Simulation summary

compound	symmetry	lab value	functional	V/N [A^3/atom]
Sc2Hf4Re9Al3	R-3m	-	r2SCAN	16.9
NO2TaTi2	Pmm2, orthorhombic	-	r2SCAN	10.6
CuBe5	F-43m	-	MS2	8.4
Li11RbS16Sb3Ta	P-1, triclinic	-	PBEsol	23.0
Ge3N4	P-6, hexagonal	-	r2SCAN	13.1
Al5As5Be2Te5Zn3	P222_1, orthorhombic	-	r2SCAN	24.4
Heusler AlCo2Zr	-	-	r2SCAN	14.1
AlBeCuO3	R-3m, rhombohedral	-	r2SCAN	8.8
rock-salt SnTe	-	volume 31.45 Å³/atom (diffraction)	HSEsol	31.0
AgHg3Pd4	P4/mmm, tetragonal	-	r2SCAN	17.1
MgSbZr	P4/nmm, tetragonal	-	r2SCAN+rVV10	23.1
Sc3TiC2	P-3m1	-	r2SCAN	16.4